Simulation summary

| Crystal | Space group | Case | Theory | Remark | Result | measured |
|---|---|---|---|---|---|---|
| WS | P-6m2 | - | DFT (r2SCAN) | - | density 12.43 g/cm³; mean distance to the nearest neighbour 2.477 Å; lattice constant a 3.142 Å; lattice constant c 3.374 Å; mean distance from the W site to its 6 nearest neighbours 2.477 Å | - |
| YScInN3 | Cmmm | - | LAK | doubtful: it includes the strain energy of another functional's geometry | energy relative to the I4mm order 7.965 meV/atom | - |
| SrMnGa₄O₈ | #44 | - | PBE+U | - | lattice constant a 7.991 Å; lattice constant b 9.130 Å; lattice constant c 5.139 Å | - |
| ZrTiS₄ | #115 | P = 4 GPa | DFT-PBEsol | - | change in volume -3.562 % | - |
| AlCu | #123 | under biaxial strain of +1% in the (110) plane | DFT-PBEsol | without LO-TO splitting | top optical phonon 271 cm⁻¹ | - |
| MnFeCoAl | #216 | - | DFT-PBEsol | - | density 7.388 g/cm³; mean distance to the nearest neighbour 2.430 Å; lattice constant a 5.613 Å; mean distance from the Co site to its 8 nearest neighbours 2.430 Å | a = 5.79 Å (powder XRD) |
| TiNbN₂ | #10 | under biaxial strain of +0.8% in the (001) plane | DFT (LDA) | - | density of states within about 0.4 eV of the Fermi level 0.421 states/eV per atom; energy relative to the unstrained cell 1.994 meV/atom; mean in-plane stress, positive in tension 4.150 GPa | - |
| TiTaVSi₆ | #3 | - | PET-MAD-S 1.6 (machine-learned potential) | without LO-TO splitting | top optical phonon 409 cm⁻¹ | - |
| Mg₂PdAg | #123 | - | DFT-PBEsol | - | lowest optical phonon at the zone centre (negative if imaginary) 101.5 cm⁻¹ | - |
| K₂AgLuCl₆ | #225 | - | DFT (LDA) | - | volume 26.4 Å³ per atom | - |
| SiGe | #6 | under biaxial strain of +2% in the (001) plane | PET-OMAD-S (machine-learned potential) | - | energy relative to the unstrained cell 8.853 meV/atom; mean in-plane stress, positive in tension 3.250 GPa | - |
| Sr₂NCl | #166 | - | CHGNet 0.3.0+D3(BJ) (machine-learned potential) | - | volume 22.5 Å³ per atom | volume = 22.81 Å³/atom (diffraction) |